Calculated properties

crystal  symmetry  case  functional  remark  result  measured
L12 Ni3Fe  Pm-3m  -  HSE06  -  average DOS within approximately ±0.2 eV of the Fermi level 0.171 states/eV per atom; spin polarization near the Fermi level 29.39 %; largest atomic spin magnetic moment 3.569 μ_B  ordered moment = 2.75 μB (for Fe, neutron diffraction)
RhPtNiAl3  P3m1  -4.5% biaxial strain in the (0001) plane  r2SCAN  -  average DOS within approximately ±0.2 eV of the Fermi level 0.479 states/eV per atom; Drude plasma energy ħω_p averaged over directions 6.179 eV; in-plane Drude plasma frequency 6.139 eV; Drude plasma energy ħω_p along the c axis 6.260 eV; direction-averaged resistivity scaling figure of merit (ρ0λ) 9.033 10⁻¹⁶ Ω m²; ab-plane ρ × λ 9.367 10⁻¹⁶ Ω m²  -
lutetium tungsten oxide LuWO4  P2/c  -  PBEsol  -  lowest optical phonon frequency at Γ (imaginary shown as negative) 77.32 cm⁻¹  -
ZnLi2GeS4  I-42m  -  r²SCAN-L  doubtful: it includes the strain energy of another functional's geometry  formation energy from the elements -1.00 eV atom⁻¹  -